Computed values

* B2 TiCo: BLYP bulk modulus 154 GPa [lab value: bulk modulus 154 GPa]
* TmPO4 in I41/amd: r²SCAN+D3 bulk modulus 169 GPa [lab value: bulk modulus 144 GPa (zircon, 300 K, high-pressure XRD)]
* L12 Zr$_3$Al: r²SCAN+rVV10 bulk modulus 104 GPa
* EuIrGe$_3$ in I4mm: PBEsol bulk modulus 105 GPa [lab value: bulk modulus 100 GPa (powder, 295 K, synchrotron XRD to 38 GPa in neon)]
* lanthanum hexaboride (LaB$_6$) in Pm-3m: r2SCAN bulk modulus 180 GPa [lab value: bulk modulus 163.2 GPa (single crystal, 300 K, from measured elastic constants, sound velocity)]
* dicobalt silicate (Co$_2$SiO$_4$) in Pnma: r²SCAN+D4 bulk modulus 154 GPa [lab value: bulk modulus 148 GPa (olivine, single crystal, 298 K, adiabatic)]
* rock-salt barium monoselenide: HSE06+D3 bulk modulus 43 GPa [lab value: bulk modulus 39.6 GPa (298 K, isothermal)]
* alpha-strontium: OFR2 bulk modulus 13 GPa [lab value: bulk modulus 12 GPa (fcc)]